DFT results

Task: estimate the WC result for cubic InPdRuMg (F$\bar{4}$3m, no. 216).
Answer: density of states within about 0.2 eV of the Fermi level 0.442 states/eV per atom and mean Fermi velocity 5.286 10⁵ m/s

Experiment gives unstrained CdGeP2 (I-42d) a volume of 22.15 Å³/atom (diffraction).
Q: What does PET-OMat-S (machine-learned potential) give for chalcopyrite cadmium germanium phosphide (biaxial ε$_∥$ = +0.5%, (001) plane)?
A: The volume is 23 Å³/atom.

Task: estimate the r2SCAN+D3(BJ) result for HfSnSe3Te (P3m1).
Answer: lowest optical phonon at the zone centre (negative if imaginary) 20.63 cm⁻¹

Q: What does HSE06 give for MgZn2S3 (R3m)?
A: The calculated smallest direct gap is 3.614 eV.